Simulation summary

## monoclinic MoW2Si6 [C2/m, no. 12], [100] axis strained uniaxially by +1.5%
DFT-PBEsol results
lattice constant a: 8.577 Å
lattice constant b: 3.190 Å
lattice constant c: 9.610 Å
density: 8.651 g/cm³
mean distance to the nearest neighbour: 2.602 Å
shortest distance from Si to its first shell of neighbours: 2.597 Å

## orthorhombic CoRuNb [Imma, no. 74]
DFT-PBEsol results
lowest optical phonon at the zone centre (negative if imaginary): -120.1 cm⁻¹

## CaZnO2 [P3m1], +1% biaxial strain in the (0001) plane
PBE0@PBE results
theoretical smallest direct gap: 4.717 eV

## tetragonal Hg2ZnCdTe4 [P-42m, no. 111], [001] axis strained by +3%, remaining dimensions unchanged
DFT-PBEsol results
lowest optical phonon at the zone centre (negative if imaginary): 21.24 cm⁻¹

## hexagonal HgNaP [P63mc, no. 186]
PET-MAD-S 1.6 (machine-learned potential) results
lowest optical phonon at the zone centre (negative if imaginary): 20.92 cm⁻¹

## tetragonal Al3PtLa [I4mm, no. 107]
DFT-PBEsol results
lowest optical phonon at the zone centre (negative if imaginary): 74.95 cm⁻¹

## hexagonal CuTi [P-6m2, no. 187]
DFT-PBEsol results
volume: 13.8 Å³ per atom
lab value: CuTi (P4/mmm): volume 14.08 Å³/atom (diffraction)

## orthorhombic Sn2Rb2Cl3I3 [Pmmm, no. 47]
DFT-PBEsol results
remark: doubtful: the gap is so narrow that the bands may be crossed or inverted
theoretical smallest direct gap: 0.115 eV